compound	symmetry	method	remark	ratio of bulk modulus to shear modulus	longitudinal speed of sound [km/s]	S-wave velocity V_S [km/s]	Debye-averaged speed of sound [km/s]	T_D [K]	minimum lattice thermal conductivity [W/m·K]	lab value
Cu2TiS3	C2/m	DFT (r2SCAN)	-	2.16	4.92	2.63	2.94	339	0.85	-
hexagonal CrP	P-6m2	DFT (r2SCAN)	metallic, and in good metals electrons carry most of the heat	1.49	8.36	4.98	5.51	715	1.9	-
tetragonal RuFeNbSc	P4mm	DFT (r2SCAN)	metallic, and in good metals electrons carry most of the heat	1.94	5.89	3.26	3.63	433	1.1	-
cubic Bi₄Pt₃La₃	I-43d	r²SCAN+rVV10	metallic, and in good metals electrons carry most of the heat	3.23	3.20	1.50	1.69	169	0.39	Debye temperature = 175 K (cubic I-43d, calorimetric, specific heat)
monoclinic Y₂Ba₂O₅	C2/m	DFT (r2SCAN)	-	2.44	5.42	2.79	3.13	359	0.91	-
tetragonal PtGe₄	P4/nbm	DFT (r2SCAN)	metallic, and in good metals electrons carry most of the heat	2.89	3.76	1.83	2.06	234	0.60	-
tetragonal Al₂AuSc₃	P4/mmm	DFT (r2SCAN)	metallic, and in good metals electrons carry most of the heat	2.26	5.11	2.69	3.01	334	0.81	-
tetragonal GaAu₄Ag₄	I4/mmm	DFT (r2SCAN)	metallic, and in good metals electrons carry most of the heat	5.25	3.33	1.30	1.47	170	0.50	-
monoclinic Ru₂La₂Si₂C	C2/m	DFT (r2SCAN)	metallic, and in good metals electrons carry most of the heat	2.03	5.10	2.78	3.10	344	0.83	-
TmPtSb	F-43m	DFT (r2SCAN)	-	2.01	4.03	2.20	2.46	257	0.58	-
hexagonal Ga₃Ti₅	P6₃/mcm	DFT (r2SCAN)	metallic, and in good metals electrons carry most of the heat	1.45	6.53	3.91	4.33	506	1.2	-
cubic GaMnCrNb	F-43m	DFT (r2SCAN)	-	1.75	6.18	3.52	3.91	485	1.3	-
MoCoP	Pnma	DFT (r2SCAN)	metallic, and in good metals electrons carry most of the heat	2.02	7.15	3.90	4.35	567	1.6	-
orthorhombic MnCuAsS₄	Imma	DFT (r2SCAN)	metallic, and in good metals electrons carry most of the heat	2.22	5.53	2.94	3.28	372	0.92	-
triclinic Co₂Zr₁₃	P-1	DFT (r2SCAN)	metallic, and in good metals electrons carry most of the heat	3.70	4.42	1.97	2.22	237	0.60	-
tetragonal Mn₂K₃F₇	I4/mmm	r²SCAN+U	-	2.21	5.27	2.80	3.13	372	0.96	-
orthorhombic Ni₃Ge₂	Cmcm	DFT (r2SCAN)	metallic, and in good metals electrons carry most of the heat	2.72	5.45	2.71	3.04	387	1.1	-
monoclinic RuScSr₂O₆	C2/m	DFT (r2SCAN)	-	2.45	6.84	3.52	3.94	503	1.4	-
hexagonal Ir₅Ce	P6/mmm	DFT (r2SCAN)	metallic, and in good metals electrons carry most of the heat	2.40	4.74	2.45	2.75	316	0.80	-
tetragonal Al₂AuIr₂MnTi₂	P-4m2	DFT (r2SCAN)	metallic, and in good metals electrons carry most of the heat	2.35	5.41	2.82	3.15	387	1.0	-
Ba3Fe2RuO9	P63mc	r²SCAN+U	metallic, and in good metals electrons carry most of the heat	2.12	5.70	3.07	3.43	429	1.2	-
triclinic FeBi₂₅O₃₉	P1	r²SCAN+U	-	1.58	3.14	1.84	2.04	239	0.58	-
tetragonal NiCoSrP₂	I-4m2	DFT (r2SCAN)	metallic, and in good metals electrons carry most of the heat	1.67	5.44	3.14	3.49	406	1.0	-
brannerite-type V₂MgO₆	-	r²SCAN+rVV10	-	1.51	5.11	3.03	3.36	433	1.2	-
tetragonal TaCrPdO₆	P4₂nm	r²SCAN+U	-	2.31	7.04	3.69	4.13	556	1.6	-
tetragonal Ga₄Pt₃PdBa₂	P-4m2	DFT (r2SCAN)	metallic, and in good metals electrons carry most of the heat	5.30	3.36	1.30	1.48	159	0.44	-
orthorhombic PtRh₂W	Amm2	DFT (r2SCAN)	metallic, and in good metals electrons carry most of the heat	2.47	5.31	2.72	3.05	373	1.0	-
monoclinic LaCaBa₂Te₄	P2/m	r²SCAN+rVV10	metallic, and in good metals electrons carry most of the heat	1.80	3.65	2.06	2.30	204	0.39	-
orthorhombic Cu₅Pd₆Te	Immm	DFT (r2SCAN)	metallic, and in good metals electrons carry most of the heat	3.60	4.51	2.03	2.29	282	0.82	-
triclinic ZrCaGeO₅	P-1	DFT (r2SCAN)	-	1.88	6.53	3.64	4.06	510	1.4	-
rhombohedral Y₂O₃	R-3c	DFT (r2SCAN)	-	2.22	6.78	3.60	4.02	490	1.3	Y2O3 (Ia-3): longitudinal speed of sound = 6.876 km/s (polycrystal, 99.99% dense, ultrasonic pulse-echo), transverse speed of sound = 3.67 km/s (polycrystal, 99.99% dense, ultrasonic pulse-echo); Y2O3 (cubic, Ia-3): Debye temperature = 465 K (single crystal)
tetragonal BiSc₂La₂Sb	I4mm	r²SCAN+rVV10	metallic, and in good metals electrons carry most of the heat	1.89	4.01	2.23	2.49	240	0.50	-